DFT results

formula	space group	system	method	remark	result	experiment
indium niobate	No. 13	(001) surface plane, 10.3 Å thick film	DFT-r2SCAN	-	surface energy 1.4 J m-2	-
ZrSiO4	I41/amd	-	DFT (LDA)	-	cell length a 6.564 Å; lattice constant c 5.938 Å; crystallographic density Dx 4.759 g/cm3; ⟨dNN⟩ 1.701 Å; mean bond length at the Zr site for 8-fold coordination 2.180 Å	a = 6.58, c = 5.93 Å (zircon), density = 4.7 g/cm³ (zircon, 298 K)
CdZrN₂	No. 166	C replacing N, on 1 of 14 sublattice sites	DFT-PBE	doubtful: it includes the strain energy of another functional's geometry	substitutional energy 3.0 eV	-
BaAg₂TiSe₄	No. 23	(001) surface plane, 4.2 Å thick film	DFT-PBEsol	-	theoretical band-gap energy 1.6 eV	-
TiMoS₂Se₂	No. 156	neutral Mo monovacancy (next to 3 S and 3 Se), vs. pure elements, 36 atoms/cell	DFT (LDA)	doubtful: it includes the strain energy of another functional's geometry	defect formation enthalpy ΔHf 5.8 eV	-
TiTaGe₂Si₂	No. 5	(100) surface plane, 4.3 Å thick film	rev-vdW-DF2	doubtful: it includes the strain energy of another functional's geometry	surface energy 1.6 J m-2	-
MnCoP	No. 62	-	DFT-PBEsol	-	volume 11 Å³/atom	volume = 11.63 Å³/atom (diffraction)
GaAl3P2Sb2	P-4m2	neutral Al-on-Ga antisite, 32-atom cell	DFT-PBE	-	theoretical largest energy gap near the Fermi level 0.857 eV; theoretical E_LUMO − E_HOMO 0.857 eV	-